Calculated properties

| Crystal | Symmetry | System | Theory | Remark | Result | measured |
|---|---|---|---|---|---|---|
| Y$_{2}$Ag$_{2}$Sn | P4/mbm, tetragonal | - | rev-vdW-DF2 | - | DOS within ~0.2 eV of E$_{F}$ 0.601 states/eV per atom | - |
| WPd$_{3}$ | - | (100)-oriented film, thickness ≈ 9 Å, indexed as {0001} in the underlying hexagonal cell, Pt substituted for the outermost Pd | PBEsol | - | DOS within ~0.2 eV of E$_{F}$ 0.691 states/eV per atom | - |
| rock-salt chromium nitride | - | - | PBEsol+SOC | not the ground state | DOS within ~0.2 eV of E$_{F}$ 1.189 states/eV per atom; largest atomic spin magnetic moment 2.460 Bohr magnetons; largest orbital moment magnitude on any atom 0.037 Bohr magnetons | ordered moment = 2.4 μB (for Cr, in the orthorhombic phase below the Néel point, by neutron diffraction) |
| vanadyl molybdate (VMoO$_{5}$) | Cm, monoclinic | (010) face, film thickness 9.3 Å | r2SCAN | - | DOS within ~0.2 eV of E$_{F}$ 0.340 states/eV per atom | - |
| Ti$_{2}$MoAu (110) | P4/mmm, tetragonal | film thickness 11.3 Å | r2SCAN+SOC | - | DOS within ~0.2 eV of E$_{F}$ 0.814 states/eV per atom | - |
| ZrNbTe$_{4}$ | C2/m, monoclinic | two-dimensional structure, 1-layer | rev-vdW-DF2 | - | DOS within ~0.2 eV of E$_{F}$ 0.586 states/eV per atom | - |
| Os2B3 | P63/mmc | (10-10) surface, 10.1 Å film | LDA | - | DOS within ~0.2 eV of E$_{F}$ 0.273 states/eV per atom | - |
| TiF | R-3m | - | HSE06+D3(BJ) | - | DOS within ~0.2 eV of E$_{F}$ 0.254 states/eV per atom; mean Fermi speed 1.406 10⁵ m/s | - |
| Ta2MoPd | P4/mmm | (110) surface, 11.4 Å film | LDA | doubtful | DOS within ~0.2 eV of E$_{F}$ 0.739 states/eV per atom | - |
| Nb$_{2}$Co$_{3}$Sn | - | (10$\bar{1}$0)-oriented film, about 9 Å thick, orientation given in the ordered crystal's axes, with rhodium in place of the outermost cobalt | BEEF-vdW | - | DOS within ~0.2 eV of E$_{F}$ 1.327 states/eV per atom | - |
| Ti2Au2C | R-3m | (10-11) surface, 5.2 Å film | AM05 | - | DOS within ~0.2 eV of E$_{F}$ 0.467 states/eV per atom | - |
| Ba2Pd6AlSb | R-3m | (11-20) surface, 6.8 Å film | r2SCAN+SOC | doubtful: the cells may differ in a second way, such as a distortion that only some of them made, so their differences needn't come from the stated change | DOS within ~0.2 eV of E$_{F}$ 0.392 states/eV per atom | - |
| La$_{3}$Cu$_{2}$Zn$_{7}$ (100) | C2/m, monoclinic | film thickness 13.2 Å | HSE06 | - | DOS within ~0.2 eV of E$_{F}$ 0.471 states/eV per atom | - |
| CuInSn | P4/nmm, tetragonal | - | N12 | - | DOS within ~0.2 eV of E$_{F}$ 0.387 states/eV per atom | - |
| CaIr$_{2}$O$_{6}$ (11$\bar{2}$0) | P$\bar{3}$1m, trigonal | film thickness 5.2 Å | r2SCAN | - | DOS within ~0.2 eV of E$_{F}$ 0.210 states/eV per atom; degree of spin polarisation around E$_{F}$ 14.13 %; largest atomic spin magnetic moment 0.416 Bohr magnetons | - |
| PdAuAl$_{4}$ (101) | P4/mmm, tetragonal | film thickness 3.4 Å | r2SCAN | doubtful | DOS within ~0.2 eV of E$_{F}$ 0.374 states/eV per atom | - |
| hcp cobalt (0001) | - | film thickness 17.9 Å | PBEsol | - | DOS within ~0.2 eV of E$_{F}$ 0.868 states/eV per atom; degree of spin polarisation around E$_{F}$ -63.69 %; largest atomic spin magnetic moment 1.682 Bohr magnetons; MAE per atom (> 0 for easy axis) 0.021 meV/atom; magnetocrystalline anisotropy energy per unit film area (positive for an easy axis) 0.582 mJ/m²; μ$_{orb}$ of the most magnetic element 0.071 Bohr magnetons | - |
| Hf$_{2}$FeIn (110) | P4/mmm, tetragonal | film thickness 6.4 Å | WC | doubtful | DOS within ~0.2 eV of E$_{F}$ 0.979 states/eV per atom | - |
| Sr$_{2}$Ir | - | (110)-oriented film, approximately 8 Å thick, with Pt on the outermost Ir sites | HISS | doubtful | DOS within ~0.2 eV of E$_{F}$ 0.503 states/eV per atom | - |
| FePd8 | I4/mmm | (110) surface, 11.6 Å film | r2SCAN+rVV10 | - | DOS within ~0.2 eV of E$_{F}$ 0.860 states/eV per atom; degree of spin polarisation around E$_{F}$ -40.59 %; largest atomic spin magnetic moment 3.635 Bohr magnetons | - |
| TiRuAgAl (100) | I$\bar{4}$m2, tetragonal | film thickness 3.7 Å | PBEsol | doubtful | DOS within ~0.2 eV of E$_{F}$ 0.552 states/eV per atom | - |
| Sr2In2Al | C2/m | (100) surface, 10.4 Å film | r2SCAN+rVV10 | - | DOS within ~0.2 eV of E$_{F}$ 0.826 states/eV per atom | - |
| MgIrZn$_{2}$ (100) | I4/mmm, tetragonal | film thickness 7.6 Å | r2SCAN+SOC | doubtful | DOS within ~0.2 eV of E$_{F}$ 0.514 states/eV per atom | - |
| YNi$_{2}$CuGa$_{4}$ (11$\bar{2}$0) | R$\bar{3}$m, rhombohedral | film thickness 10.1 Å | HSEsol | - | DOS within ~0.2 eV of E$_{F}$ 0.325 states/eV per atom | - |